First-principles data

Within optB88-vdW, PdNb2S6 in C2/m is found to have a formation energy of -1.02 eV/atom.
Be2Cd2S3Se in P3m1 was studied in GW (G₀W₀@r2SCAN), where its calculated smallest direct gap equals 2.298 eV.
RbLiZn3O4 in Cm was studied in HSE06, where its lowest optical phonon at the zone centre (negative if imaginary) equals 91.47 cm⁻¹.
MgNbOsGa in F$\bar{4}$3m, cubic was studied in PBEsol, where its electron effective mass equals 0.33 m_e.
Within r²SCAN, GeSiN2O in Cm is found to have a formation energy of -1.20 eV/atom.
BaAgZnGa$_{2}$ in I$\bar{4}$m2, tetragonal was studied in rMS-RPBEl, where its volume equals 23.0 Å³/atom.
Within LDA, LaZnSn$_{2}$Si in I4mm, tetragonal (on the lattice of LaZnAl2Si) is found to have a density of states within about 0.2 eV of the Fermi level of 0.457 states/eV per atom.
HfW3S6Te2 in P3m1 was studied in rVV10, where its volume equals 21.3 Å³/atom.
W3Te4 in P63/m (+3% uniaxial strain along [1-100]) was studied in r²SCAN, where its lattice constant c equals 3.523 Å, its density equals 10.14 g/cm³, its mean distance to the nearest neighbour equals 2.733 Å, its shortest distance from Te to its first shell of neighbours equals 2.721 Å, its longest distance from Te to its first shell of neighbours equals 3.291 Å and its mean transverse strain equals -0.740 %.
Within LDA, Ga$_{4}$AlBN$_{6}$ in R3, rhombohedral is found to have a volume of 10.0 Å³/atom.
rubidium dichloroiodate (RbICl$_{2}$) in R$\bar{3}$m, rhombohedral was studied in r²SCAN, where its highest zone-centre vibration of the computed cell equals 263.3 cm⁻¹.
Within PBEsol, BaPd$_{2}$Ga in R$\bar{3}$m, rhombohedral is found to have a volume of 22.8 Å³/atom.
LaPdMnGe$_{2}$ in I$\bar{4}$m2, tetragonal was studied in PBEsol, where its bulk modulus equals 107 GPa.
K2TaRuO6 in Fm-3m was studied in r²SCAN, where its volume equals 12.2 Å³/atom.
Within TPSS, Si$_{6}$GeCSn$_{4}$ in C2, monoclinic (-1.2% biaxial strain in the (001) plane) is found to have a calculated band gap of 0.00 eV.
GdVO4 in I41/amd was studied in PBE0, where its lowest optical phonon at the zone centre (negative if imaginary) equals 101.2 cm⁻¹.
Within SG4, In$_{2}$Ga$_{3}$PAs$_{4}$ in R3m, rhombohedral (remark: doubtful: the gap is so narrow that the bands may be crossed or inverted) is found to have a calculated band gap of 0.02 eV.
Within HSE06, hexagonal diamond elemental silicon is found to have a lowest optical phonon at the zone centre (negative if imaginary) of 108.0 cm⁻¹.
Y2MoNbSi2 in P-4m2 was studied in optB88-vdW (remark: doubtful), where its formation energy equals -0.60 eV/atom.
Nb$_{3}$Mo$_{5}$ in P4mm, tetragonal was studied in PBEsol, where its shear modulus (Hill average) equals 96.63 GPa, its Young's modulus (Hill average) equals 255.9 GPa, its elastic constant C11 equals 430.6 GPa, its elastic constant C12 equals 147.7 GPa, its elastic constant C13 equals 154.1 GPa and its elastic constant C33 equals 407.7 GPa.
Within HSE06, BaCu3O4 in Cmmm (+3% biaxial strain in the (010) plane) (remark: doubtful) is found to have a magnetic moment of 0.12 μB/atom.
Measurements on NbSe2Cl2 (P-1) find a volume of 23.68 Å³/atom (diffraction). NbSe$_{2}$Cl$_{2}$ in C2/m, monoclinic was studied in r2SCAN+D3(BJ)-ATM+SOC, where its volume equals 23.6 Å³/atom.
MgPtPd$_{2}$ in P4/mmm, tetragonal (+2% biaxial strain in the (001) plane) was studied in PBEsol, where its density of states within about 0.2 eV of the Fermi level equals 0.970 states/eV per atom, its mean Fermi velocity equals 3.674 10⁵ m/s, its energy relative to the unstrained cell equals 4.077 meV/atom and its mean in-plane stress, positive in tension equals 2.243 GPa.
As measured, Cd0.4Zn0.6Te (alloy, zincblende, F-43m) has an optical gap of 1.7 eV (film, direct, thermally evaporated, annealed at 400 C in Ar, UV-VIS-NIR spectroscopy). Within BLYP, Cd2Zn3Te5 in I-4m2 is found to have a calculated smallest direct gap of 0.832 eV.
Hf$_{2}$MoAu in Fm$\bar{3}$m, cubic was studied in PBEsol (remark: doubtful: two programs disagree under PBEsol), where its resistivity at 300 K equals 18.5 μΩ cm.
Within PBEsol, CaSb2SnO6 in R3 (+0.75% shear strain between [1-100] and [0001]) is found to have a mean distance to the nearest neighbour of 2.054 Å, a shortest distance from O to its first shell of neighbours of 2.021 Å and a longest distance from O to its first shell of neighbours of 2.211 Å.
Experiment gives unstrained BeO (P63mc) a volume of 6.90 Å³/atom (diffraction). wurtzite beryllium monoxide (+2.4% uniaxial strain along [1-100]) was studied in Tersoff (force field), where its volume equals 7.5 Å³/atom.
Within mBEEF, Ag$_{2}$LiSb in P6$_{3}$/mmc, hexagonal is found to have a density of states within about 0.4 eV of the Fermi level of 0.101 states/eV per atom.
In the lab, unstrained ZnTe (F-43m) shows a volume of 28.22 Å³/atom (diffraction). Within rMS-RPBEl, ZnTe in F-43m (+1.5% uniaxial strain along [111]) is found to have a volume of 29.4 Å³/atom.
Within r2SCAN+D3(BJ), SBr in Aea2, orthorhombic (remark: doubtful: it relaxed to a cell whose proportions differ from the given one's by over 8%; without LO-TO splitting) is found to have a highest zone-center phonon of 575 cm-1.
Within LDA, Sr2Cd2In6O12Te in Fmm2 (remark: doubtful: it includes the strain energy of another functional's geometry) is found to have a formation energy of -1.69 eV/atom.
When unstrained HfN (cubic, Fm-3m) is measured, the resistivity is 33 μΩ cm (298 K). When unstrained HfN (fcc, Fm-3m) is measured, the resistivity is 33 μΩ cm. B1 hafnium(III) nitride (+1% biaxial strain in the (111) plane) was studied in r²SCAN, where its resistivity from phonons at 300 K (in the basal plane) equals 16.52 μΩ cm, its resistivity from phonons at 300 K (along c) equals 16.86 μΩ cm, its electron-phonon coupling constant λ equals 0.987 and its electrons' mean free path at 300 K equals 4.137 nm.